Calculated properties

According to mBJ, CaMgZn$_{4}$As$_{4}$ (P2/m) has a hole effective mass m$_{h}$* harmonically averaged over directions of 0.223 m_0.

According to GGA-PBE, TaVSi2 (R-3m) has a volume per atom of 15.8 Å³ per atom.

According to PET-MAD-S 1.6 (machine-learned potential), A15 trivanadium silicide (Pm$\bar{3}$n) (biaxial ε$_{∥}$ = -0.5%, (111) plane) has an E$_{strain}$ of 0.666 meV/atom and an average in-plane stress (σ$_{xx}$ + σ$_{yy}$)/2 (tensile > 0) of -1.621 GPa.

According to GGA-PBE, tetragonal Ruddlesden-Popper Sr$_{3}$Hf$_{2}$O$_{7}$ (uniaxially strained by -1.2% along [110]) has an average lateral strain of 0.341 %.

At the rSCAN level, c-elemental silicon shows a volume per atom of 20.1 Å³ per atom. Experimentally, it has a volume of 20.02 Å³/atom (298 K, diffraction).

At the DFT-LDA level, MgZnHf$_{2}$O$_{6}$ (R3) (remark: without LO-TO splitting) shows a top zone-centre optical mode of 680 cm^-1.

At the GGA-PBEsol level, rutile GeO2 (P42/mnm) (+1.12% shear strain between [110] and [001]) (remark: without LO-TO splitting) shows a top zone-centre optical mode of 817 cm^-1. In experiments on unstrained GeO2 (rutile-type, P42/mnm), the highest zone-centre phonon is 873 cm⁻¹ (300 K, micro-Raman spectroscopy).

At the PET-OMAD-S (machine-learned potential) level, Ta$_{2}$TiVC$_{4}$ (P2/m) shows a Voigt–Reuss–Hill shear modulus of 166.2 GPa and an aggregate Young's modulus Y (VRH) of 416.7 GPa.